Simulation summary

Q: What does HSE06 give for Pd3Ag2Sn [Cmmm] (remark: doubtful: it includes the strain energy of another functional's geometry)?
A: The formation energy from the elements is -0.42 eV per atom.

Q: What does r2SCAN give for ZrAu2Al [P63/mmc, no. 194] (-1.6% biaxial strain in the (0001) plane)?
A: The DOS within ~0.2 eV of EF is 0.546 states/eV per atom, the strain energy is 7.153 meV atom⁻¹ and the average in-plane stress (σxx + σyy)/2 (tensile > 0) is -3.680 GPa.

Q: What does PET-OMat-S (machine-learned potential) give for Ni4FeGa5 [P4/mmm, no. 123]?
A: The volume is 12.3 Å3/atom.

Task: estimate the PBEsol result for MgHg5S6 [R32, no. 155].
Answer: formation energy from the elements -0.35 eV per atom

Task: estimate the HSE06 result for AlB6As7 [R3].
Answer: ρ 4.956 g/cc, average nearest-neighbor distance ⟨dNN⟩ 2.090 Å, lattice constant a 9.169 Å, lattice parameter c 8.509 Å and average distance from the As site to its first coordination shell 2.085 Å

Task: estimate the HSE06 result for hcp Ti.
Answer: volume 17.0 Å3/atom
In the lab, it shows a volume of 17.66 Å³/atom (diffraction).

Q: What does r²SCAN+rVV10 give for VTe2 [Pa-3, no. 205]?
A: The volume is 25.7 Å3/atom.
Experiment gives VTe2 (C2/m) a volume of 24.47 Å³/atom (diffraction).

Task: estimate the PET-MAD-S 1.6 (machine-learned potential) result for La2Ir3GaSi4 [P-4m2].
Answer: volume 17.9 Å3/atom

Q: What does WC give for rhombohedral perovskite KNbO3 (-1.5% biaxial strain in the (11-20) plane)?
A: The strain energy is 5.132 meV atom⁻¹ and the average in-plane stress (σxx + σyy)/2 (tensile > 0) is -4.770 GPa.

Q: What does BEEF-vdW give for Pd3Co2 [Cmmm, no. 65]?
A: The volume is 14.1 Å3/atom.

Q: What does PBEsol give for Pd3Se4 [C2/m] (-1% uniaxial strain along [100])?
A: The volume is 18.9 Å3/atom.

Task: estimate the PBEsol result for Sc6Ru3Rh2 [Immm, no. 71].
Answer: theoretical electronic band gap 0.00 eV

Task: estimate the r2SCAN result for BaMg2P2 [I4/mmm, no. 139].
Answer: formation energy from the elements -1.10 eV per atom

Task: estimate the SevenNet-0 (machine-learned potential) result for BiSO [I4/mmm, no. 139].
Answer: modulus of rigidity (Hill average) 20.02 GPa, E_VRH 55.66 GPa, elastic stiffness constant C11 131.5 GPa, elastic stiffness constant C12 88.07 GPa, elastic stiffness constant C13 60.72 GPa and elastic stiffness constant C33 99.24 GPa

Task: estimate the LAK result for Au2Pb3 [P63/mmc, no. 194] (+0.5% biaxial strain in the (0001) plane).
Answer: DOS within ~0.2 eV of EF 0.477 states/eV per atom

Q: What does PBEsol give for Pu2SOF2 [P-4m2, no. 115] (P-4m2 order with 67% unlike pairs)?
A: The largest local magnetic moment (spin contribution) is 4.468 Bohr magnetons and the energy measured from that of the P-4m2 ordering with an unlike-pair fraction of 33% is -107.4 meV atom⁻¹.